{"compound": "FeMo4Ta5", "space_group": "P4/mmm", "system": "(110) facet, slab: large", "method": "learned potential, on a structure that it relaxed and DFT didn't", "adsorption energy of H by a learned potential, on a structure that it relaxed and DFT didn't [eV]": -0.93, "adsorption energy of OH by a learned potential, on a structure that it relaxed and DFT didn't [eV]": -1.743, "adsorption energy of H less that of OH by a learned potential, on a structure that it relaxed and DFT didn't [eV]": 0.81}
{"compound": "Zn2Ag3Ca3", "space_group": "Cmcm", "method": "DFT (r2SCAN)", "volume [Å³ per atom]": 23.2}
{"compound": "orthorhombic magnesium tin nitride", "system": "neutral vacancy on the Mg sublattice", "method": "DFT (r2SCAN)", "change of the net moment by a vacancy [μB]": 2}
{"compound": "Ti4GeSi3", "space_group": "P2_1/m", "method": "DFT (r2SCAN)", "calculated band gap [eV]": 0.00}
{"compound": "Bi2In5Te", "space_group": "Cm", "method": "RPBE", "remark": "on (001)", "double layer's capacitance in RPBE [μF/cm²]": 16.7, "potential of zero charge in RPBE [V]": -0.89}
{"compound": "orthorhombic LaYO3", "space_group": "Pnma", "method": "an estimate of Ce³⁺'s light (PBEsol ΔSCF and a learned potential's force constants, scaled to measurement)", "estimated energy of Ce³⁺'s 5d-4f emission [eV]": 3.44}
{"compound": "AlZnSbS", "space_group": "R3m", "method": "DFT (r2SCAN)", "net moment [μB per atom]": 0.00}
{"compound": "K2P3", "space_group": "Fddd", "method": "DFT (r2SCAN)", "shear modulus [GPa]": 10, "Young's modulus [GPa]": 27}
{"compound": "Pd4Ba3P4", "space_group": "Pmmm", "system": "(112) facet", "method": "DFT (r2SCAN)", "remark": "on (112), with the saddle 0.72 eV below the gas", "barrier to splitting gaseous H2S in r2SCAN [eV]": 0.00}
{"compound": "Pt7Ge", "space_group": "Fm-3m", "system": "(110) facet", "method": "DFT (PBEsol)", "surface energy [J/m²]": 1.83}
{"compound": "La4Ga2O9", "space_group": "P21/c", "method": "hybrid DFT (HSE06)", "calculated least direct gap [eV]": 5.33}
{"compound": "Fe2ThSi2", "space_group": "I4/mmm", "system": "(104) facet", "method": "DFT (r2SCAN)", "work function [eV]": 3.71}
{"compound": "IrUGe", "space_group": "Pnma", "system": "(210) facet", "method": "PET-MAD", "adsorption energy of whole H2 by a learned potential, which relaxed the structures [eV]": -0.39}
{"compound": "Ni5GeP", "space_group": "P4/mmm", "system": "(001) facet, spin-restricted", "method": "DFT (r2SCAN)", "surface energy [J/m²]": 1.92}
{"compound": "calcium nickel nitride", "space_group": "P4_2/mmc", "system": "(001) facet", "method": "DFT (r2SCAN)", "remark": "on (001), with the saddle 0.36 eV below the gas", "barrier to splitting gaseous CO2 in r2SCAN [eV]": 0.00}
{"compound": "AlMg2AsN4", "space_group": "P1", "system": "(110) facet", "method": "DFT (r2SCAN)", "surface energy [J/m²]": 1.63}
{"compound": "Al5Se8", "space_group": "F-43m", "method": "DFT (PBEsol)", "bulk modulus [GPa]": 57}
{"compound": "MoPt2-type Ni2V", "method": "DFT (r2SCAN)", "energy of formation [eV per atom]": -0.23}
{"compound": "Sc5As2S", "space_group": "Pnma", "method": "DFT (r2SCAN)", "bulk modulus [GPa]": 95}
{"compound": "BiDyBa2O6", "space_group": "Fm-3m", "method": "hybrid DFT (HSE06)", "remark": "4f levels left out", "calculated least direct gap [eV]": 3.75, "calculated band gap with spin-orbit coupling [eV]": 3.76}
{"compound": "Cu2GeTe2Se", "space_group": "Cc", "method": "hybrid DFT (HSE06)", "calculated least direct gap [eV]": 0.27, "calculated band gap with spin-orbit coupling [eV]": 0.06}
{"compound": "Ag3BiTe4", "space_group": "I-42m", "method": "r2SCAN+rVV10", "bulk modulus [GPa]": 45}
{"compound": "Ag2SrSiS4", "space_group": "I222", "method": "DD-r2SCANH with spin-orbit coupling", "excess of the least direct gap over the band gap by DD-r2SCANH [eV]": 0.38}
{"compound": "TaFePt2", "space_group": "I4/mmm", "system": "neutral Fe vacancy, Fe-rich", "method": "DFT (r2SCAN)", "defect formation energy [eV]": 1.03}